DFT results

According to HSE06+D3, PdO2F2 (P-1) (at 2 GPa) has a lattice parameter along the a axis of 4.668 Å, a cell parameter along the b axis of 5.308 Å, a unit cell dimension c of 5.591 Å, a ρ of 4.861 g/cc, a mean NN distance of 1.690 Å and a smallest first-neighbour distance of fluorine of 1.966 Å. According to r²SCAN, Zn4P2BrCl (I-4) has a lattice parameter along the a axis of 5.623 Å, a unit cell dimension c of 11.48 Å, a ρ of 4.015 g/cc and a mean NN distance of 2.369 Å. According to r²SCAN, PtCuF4 (Immm, #71) (uniaxial [100] strain of +3%) has a lattice parameter along the a axis of 2.997 Å, a cell parameter along the b axis of 6.928 Å, a unit cell dimension c of 7.747 Å, a ρ of 6.909 g/cc, a mean NN distance of 1.941 Å and a smallest first-neighbour distance of platinum of 1.976 Å. At the HSE level, Sc2LiAgSe4 (Ima2) shows a lattice parameter along the a axis of 9.302 Å, a cell parameter along the b axis of 9.280 Å, a unit cell dimension c of 7.952 Å, a ρ of 5.038 g/cc and a mean NN distance of 2.614 Å. At the GGA-PBEsol level, vanadium monoselenide (Cmcm, #63) (uniaxial [010] strain of -1.5%) shows a lattice parameter along the a axis of 3.787 Å, a cell parameter along the b axis of 5.879 Å, a unit cell dimension c of 5.993 Å, a ρ of 6.468 g/cc, a mean NN distance of 2.549 Å and a smallest first-neighbour distance of vanadium of 2.549 Å. At the r²SCAN level, NbPd6Cu (Amm2, #38) (under biaxial strain of +2% in the (010) plane) shows a lattice parameter along the a axis of 7.895 Å, a cell parameter along the b axis of 5.438 Å, a unit cell dimension c of 16.89 Å, a ρ of 10.92 g/cc, a mean NN distance of 2.715 Å and a smallest first-neighbour distance of palladium of 2.696 Å. At the r²SCAN level, TlSe-type InGaSe2 (I4/mcm, #140) (under biaxial strain of +2.4% in the (001) plane) shows a lattice parameter along the a axis of 8.316 Å, a unit cell dimension c of 6.276 Å, a ρ of 5.242 g/cc, a mean NN distance of 2.610 Å, a smallest first-neighbour distance of gallium of 2.434 Å and a maximum first-shell bond length around gallium of 2.434 Å. When unstrained InGaSe2 (I4/mcm) is measured, a = 8.051, c = 6.317 Å (X-ray diffraction). At the r²SCAN+D3(BJ) level, Hf2SnS5Te (P3m1, #156) shows a lattice parameter along the a axis of 3.683 Å, a unit cell dimension c of 18.18 Å, a ρ of 5.935 g/cc, a mean NN distance of 2.584 Å, a smallest first-neighbour distance of sulfur of 2.508 Å and a maximum first-shell bond length around sulfur of 2.577 Å.